Calculated properties

## EuAgSF in #129
SevenNet-0 (machine-learned potential) results
remark: without LO-TO splitting
highest-frequency Γ mode without LO–TO splitting: 284 cm⁻¹

## RuW3CN3 in #38
MACE-MPA-0 (machine-learned potential) results
remark: without LO-TO splitting
highest-frequency Γ mode without LO–TO splitting: 514 cm⁻¹

## Ba4CdTe5 in #139
PET-OMat-S (machine-learned potential) results
remark: without LO-TO splitting
highest-frequency Γ mode without LO–TO splitting: 149 cm⁻¹

## RuPt4 in I4/m
DFT-r2SCAN results
remark: without LO-TO splitting
highest-frequency Γ mode without LO–TO splitting: 178 cm⁻¹

## wurtzite cadmium telluride in #186, under uniaxial strain of -1% in the [0001] direction
sX-LDA results
remark: without LO-TO splitting
highest-frequency Γ mode without LO–TO splitting: 151 cm⁻¹
experiment: unstrained CdTe (F-43m): highest zone-centre phonon = 141 cm⁻¹ (Raman scattering)

## TlInSeCl6 in #82, under uniaxial strain of -1.6% in the [001] direction
DFT-PBEsol results
remark: without LO-TO splitting
highest-frequency Γ mode without LO–TO splitting: 291 cm⁻¹

## CsLiSeO4 in #216
AM05 results
remark: without LO-TO splitting
highest-frequency Γ mode without LO–TO splitting: 879 cm⁻¹

## CuAu-type NbIr, uniaxial ε_[100] = -1.5%, ε_⊥ = 0
DFT-PBEsol results
remark: without LO-TO splitting
highest-frequency Γ mode without LO–TO splitting: 218 cm⁻¹

## BaAl2O4 in P6322, +1.5% uniaxial strain along [1-100]
DFT-PBEsol results
remark: without LO-TO splitting
highest-frequency Γ mode without LO–TO splitting: 960 cm⁻¹

## tin(II) bromide (SnBr2) in #12
rVV10 results
remark: without LO-TO splitting
highest-frequency Γ mode without LO–TO splitting: 153 cm⁻¹

## Be2Zn3Se3Te2 in #160
DFT-HSE06 results
remark: without LO-TO splitting
highest-frequency Γ mode without LO–TO splitting: 534 cm⁻¹

## cadmium diarsenide (CdAs2) in #98, under uniaxial strain of -0.8% in the [110] direction
DFT-PBEsol results
remark: without LO-TO splitting
highest-frequency Γ mode without LO–TO splitting: 254 cm⁻¹

## Y3PdAg2 in P4/mmm, on the lattice of Y3PdZn2
DFT-HSE06 results
remark: without LO-TO splitting
highest-frequency Γ mode without LO–TO splitting: 165 cm⁻¹

## BaAu2Si in #59
DFT-HSE06 results
remark: without LO-TO splitting
highest-frequency Γ mode without LO–TO splitting: 297 cm⁻¹

## HfZrZnIn in #99
DFT-r2SCAN results
remark: without LO-TO splitting
highest-frequency Γ mode without LO–TO splitting: 194 cm⁻¹

## HgGaS2 in #140
PET-OMAD-S (machine-learned potential) results
remark: without LO-TO splitting
highest-frequency Γ mode without LO–TO splitting: 347 cm⁻¹